Computed values

| Formula | Space group | Case | Method | Remark | Result | measured |
|---|---|---|---|---|---|---|
| GaInB2N4 | I-42m, tetragonal | uniaxial strain ∥ [001]: -1.6% | r²SCAN | - | energy relative to the unstrained cell 2.659 meV/atom; uniaxial stress, positive in tension -5.508 GPa | - |
| InAgLaSr | F-43m, cubic | - | r²SCAN | - | density 6.129 g/cm³; mean distance to the nearest neighbour 3.406 Å; lattice constant a 7.867 Å; mean distance from the In site to its 8 nearest neighbours 3.406 Å | - |
| hexagonal close-packed titanium | - | - | optB88-vdW | - | density of states within about 0.4 eV of the Fermi level 1.343 states/eV per atom | - |
| GaZnSbTe | R3m, rhombohedral | - | GGA-PBEsol | - | hole mass (harmonic mean over directions) 0.092 m_e; shear modulus (Hill average) 27.73 GPa; Young's modulus (Hill average) 70.32 GPa; elastic constant C11 92.98 GPa; elastic constant C12 32.02 GPa | - |
| AgYNa2Br6 | R3, rhombohedral | - | LDA | doubtful | hole mass (harmonic mean over directions) 3.643 m_e | - |
| Co3FeCa2Si4 | C222, orthorhombic | - | PBEsol+SOC | - | density of states within about 0.4 eV of the Fermi level 0.570 states/eV per atom | - |
| wurtzite silicon carbide | - | uniaxial strain ∥ [0001]: -1.5% | r²SCAN | - | volume 10.2 Å³ per atom | unstrained SiC (P63mc): volume 10.34 Å³/atom (diffraction) |
| SnPtSe | Pca21, orthorhombic | - | r²SCAN | - | theoretical band gap 0.43 eV | - |
| In2SrI4 | C2/m, monoclinic | biaxially strained by -2.4% in the (010) plane, cell otherwise fixed | r2SCAN50 | - | theoretical band gap 4.66 eV | - |
| K5H4F | R-3m, rhombohedral | +3.6% [0001]/[11-20] shear strain | r²SCAN | without LO-TO splitting | highest zone-center phonon frequency 815 cm⁻¹ | - |
| In3Al2P2Bi3 | R3m, rhombohedral | - | HISS | - | volume 29.9 Å³ per atom | - |
| IrPt2Al2 | P-3m1 | - | sX-LDA | - | theoretical band gap 0.00 eV | - |
| AlCuSr2 | R3m, rhombohedral | - | HSE | - | density of states within about 0.2 eV of the Fermi level 0.800 states/eV per atom | - |
| Ga6N2P3As | P3m1, trigonal | (0001) in-plane biaxial strain of +1% | MACE-MPA-0 (machine-learned potential) | - | energy relative to the unstrained cell 1.750 meV/atom; mean in-plane stress, positive in tension 1.529 GPa | - |
| AlScLa2O6 | P-6m2, hexagonal | - | GGA-PBEsol | doubtful: the cell is unstable against strain in DFT | elastic constant C11 166.7 GPa; elastic constant C12 112.4 GPa; elastic constant C13 48.26 GPa; elastic constant C33 344.4 GPa; elastic constant C44 -298.3 GPa | - |
| BiRb2SbO4 | C2, monoclinic | uniaxial strain ∥ [100]: -3% | r²SCAN | - | volume 21.0 Å³ per atom | - |
| InAlGa4Ni6 | I4/mmm, tetragonal | - | GGA-PBEsol | - | longitudinal speed of sound in a polycrystal 5.322 km/s; transverse speed of sound in a polycrystal 2.597 km/s; elastic Debye temperature 375.4 K | - |
| C40 niobium disilicide | P6422, hexagonal | - | WC | - | density of states within about 0.2 eV of the Fermi level 0.394 states/eV per atom | - |
| Ca4P2IBr | P2/m, monoclinic | - | r²SCAN | - | volume 28.5 Å³ per atom | - |
| YAsTe | P4/nmm, tetragonal | - | PET-OMat-S (machine-learned potential) | - | lowest optical phonon at the zone centre (negative if imaginary) -72.12 cm⁻¹ | - |
| tantala | Cmmm, orthorhombic | - | GGA-PBEsol | - | mean electronic relative permittivity 5.513; long-wavelength refractive index (mean over directions) 2.348 | Ta2O5 (phase not stated): electronic permittivity 4.84 (refractive index squared), refractive index 2.28 (at 400 nm) |
| TiSi2C3 | P3m1, trigonal | at 20 gigapascals | r²SCAN | - | theoretical band gap 1.48 eV | - |
| Au7Pd | Fm-3m, cubic | - | MACE-MPA-0 (machine-learned potential) | - | longitudinal speed of sound in a polycrystal 3.168 km/s; transverse speed of sound in a polycrystal 1.226 km/s; elastic Debye temperature 158.8 K | - |
| InTlSeBr6 | I-4, tetragonal | - | N12-SX | - | theoretical band gap 2.27 eV | - |
| titanium trifluoride | Pm-3m, cubic | - | r2SCAN+SOC | - | net magnetic moment 0.25 μB per atom | - |
| aluminum arsenate | P21, monoclinic | - | HISS+SOC | - | theoretical smallest direct gap 7.586 eV | - |
| Ni7Ge | Fm-3m, cubic | (001) in-plane biaxial strain of +1.2% | PET-OMat-S (machine-learned potential) | - | energy relative to the unstrained cell 1.796 meV/atom; mean in-plane stress, positive in tension 2.094 GPa | - |
| YLa2Mg | P4mm, tetragonal | - | GGA-PBEsol | without LO-TO splitting | highest zone-center phonon frequency 204 cm⁻¹ | - |
| ZnCuAgSiSe4 | I-4, tetragonal | - | PET-OMat-S (machine-learned potential) | - | shear modulus (Hill average) 21.66 GPa; Young's modulus (Hill average) 57.62 GPa; elastic constant C11 75.26 GPa; elastic constant C12 44.01 GPa; elastic constant C13 48.48 GPa; elastic constant C33 76.06 GPa | - |
| Na2CdSnS4 | I-4 | - | GGA-PBEsol | - | static dielectric constant 7.9 | - |
| BiHgBa2Sb | P21/m, monoclinic | - | HSE | - | formation energy -0.90 eV per atom | - |
| MgZnTe2 | P-4m2 | -0.75% biaxial strain in the (001) plane | GGA-PBEsol | without LO-TO splitting | highest zone-center phonon frequency 302 cm⁻¹ | - |